Computed values

r²SCAN with the coupling to phonons run on La5Ru2 [C2/c, no. 15] finished: Sommerfeld coefficient γ (r2SCAN, SOC-corrected where applicable) = 28.09 mJ/(mol K²)
r²SCAN+D4 run on SbAs (antimony arsenide) [R3m, no. 160] finished: V/N = 25.9 Å³/atom [experiment: SbAs (R-3m): volume = 25.35 Å³/atom (diffraction)]
r2SCAN run on NiCrTe4 [C2/m], (100) surface finished: WF = 5.05 eV
r2SCAN run on Zr2PS [R3m, no. 160] finished: bulk modulus = 130 GPa
r²SCAN, under hydrostatic pressure run on CdPt3O6 [Cmmm] finished: bulk modulus B under hydrostatic conditions = 218 GPa
r²SCAN+U run on ZnNiMnO4 [Imma] finished: formation enthalpy = -1.69 eV/atom
r²SCAN+rVV10 run on InSe3 [P1, no. 1] finished: bulk modulus = 20 GPa
r²SCAN+rVV10, with independent particles run on MgTa2S4 [P-3m1], gap: own, wavelength: 365, period: 100, width: 30, height: 150 finished: real part of the film's complex refractive index at 365 nm = 3.31, Im(ñ) of the film at 365 nm = 1.45
r²SCAN+rVV10 run on CdZn2Se3 [Cc, no. 9] finished: density = 5.47 g/cm³, E_compound − E_competing phases = 6 meV per atom, cohesive energy of the solid = 2.91 eV/atom
r2SCAN run on Li6WO6 [R-3], no spin finished: V/N = 9.4 Å³/atom
r2SCAN run on HfTa2C3 [Immm, no. 71], (010) surface plane finished: WF = 3.34 eV
r2SCAN run on scheelite-type praseodymium vanadate finished: formation enthalpy = -3.22 eV/atom